Simulation summary

Calculations on orthorhombic intermetallic Pt10InPb (No. 47) with PET-MAD-S 1.6 (machine-learned potential) yield a compression modulus of 184 GPa.

With r2SCAN+rVV10, we obtain for tetragonal LaV2Si2C (No. 123) (remark: doubtful: it includes the strain energy of another functional's geometry) a ΔH_f of -0.7 eV atom⁻¹.

Calculations on Rb2NaFeBr6 (Fm-3m) (on the lattice of Cs2NaFeBr6) with PET-OMat-S (machine-learned potential) yield a compression modulus of 16 GPa.

With DFT-HSE06, we obtain for YCu3B2 (P6/mmm) a density of states within about 0.2 eV of the Fermi energy of 0.307 states/eV per atom.

In experiments on AgAlS2 (P3m1), the volume is 18.14 Å³/atom (diffraction). With DFT-HSE06, we obtain for rhombohedral silver aluminum sulfide (No. 160) an average volume per atom of 18 Å3/atom.

With MACE-MPA-0 (machine-learned potential), we obtain for VCrPt6 (P4/mmm) a min. optical phonon freq. at Γ (imag. as negative) of 71.50 cm-1.

Calculations on orthorhombic intermetallic PdAuIn (No. 74) with PET-OMat-S (machine-learned potential) yield an average volume per atom of 21 Å3/atom.

With DFT (LDA), we obtain for rhombohedral potassium bifluoride (No. 166) an elastic Debye temperature θ_D of 191.1 K.